DFT results

According to DFT (PBEsol), AlAs₂Ga₂Sb (space group Cm) (remark: without LO-TO splitting) has a highest zone-center phonon frequency of 349 cm-1.

According to DFT (PBEsol), Hf₂In₉Zr (space group Fmmm) has a formation energy of -0.20 eV/atom.

At the r2SCAN meta-GGA level, AgSbSn (space group F4̄3m) (uniaxial ε_[001] = +2.25%, ε_⊥ = 0) shows a mean distance to the nearest neighbour of 2.971 Å, a shortest distance from Sb to its first shell of neighbours of 2.971 Å and a longest distance from Sb to its first shell of neighbours of 2.971 Å.

According to r2SCAN+SOC, CuMoRu (space group I4mm) has a density of states within about 0.2 eV of the Fermi level of 0.881 states/eV per atom and a mean Fermi velocity of 2.560 10⁵ m/s.

At the HSE06 hybrid DFT level, L12 TiNi3 (space group Pm-3m) shows a volume of 11.3 Å³/atom. In experiments on TiNi3 (P63/mmc), the volume is 11.67 Å³/atom (diffraction).

At the r2SCAN50+SOC level, O₄SiSn (space group C222₁) shows a theoretical band gap of 8.39 eV.

According to r2SCAN+D3(BJ), Cl₃IPt (space group C2/m) (+2.4% biaxial (001) strain at constant perpendicular cell length) has a lowest optical phonon at the zone centre (negative if imaginary) of 48.56 cm⁻¹.

According to r2SCAN meta-GGA, Ag₃Cu (space group P4/mmm) has a density of states within about 0.2 eV of the Fermi level of 0.268 states/eV per atom, a shear modulus (Hill average) of 32.98 GPa, a Young's modulus (Hill average) of 90.20 GPa, an elastic constant C11 of 167.8 GPa, an elastic constant C12 of 71.86 GPa and an elastic constant C13 of 103.2 GPa.

According to HSE06 hybrid DFT, Al₂Co₃W (space group P4/mmm) has an elastic constant C33 of 424.7 GPa, an elastic constant C44 of 189.9 GPa, a Poisson's ratio (Hill average) of 0.215, a longitudinal speed of sound in a polycrystal of 6.904 km/s, a transverse speed of sound in a polycrystal of 4.161 km/s and an elastic Debye temperature of 606.1 K.

At the r2SCAN meta-GGA level, MgSe₂Te₃Zn₄ (space group R3m) (uniaxial ε_[11̄00] = +2%, ε_⊥ = 0) shows a theoretical smallest direct gap of 1.049 eV.

At the HSE06 hybrid DFT level, BaHf₃Se₈Sr (space group Cm) shows a volume of 30.0 Å³/atom.

According to MACE-MPA-0 (machine-learned potential), NbAs (space group R3m) has a volume of 17.7 Å³/atom. In experiments on NbAs (I41md), the volume is 17.39 Å³/atom (diffraction).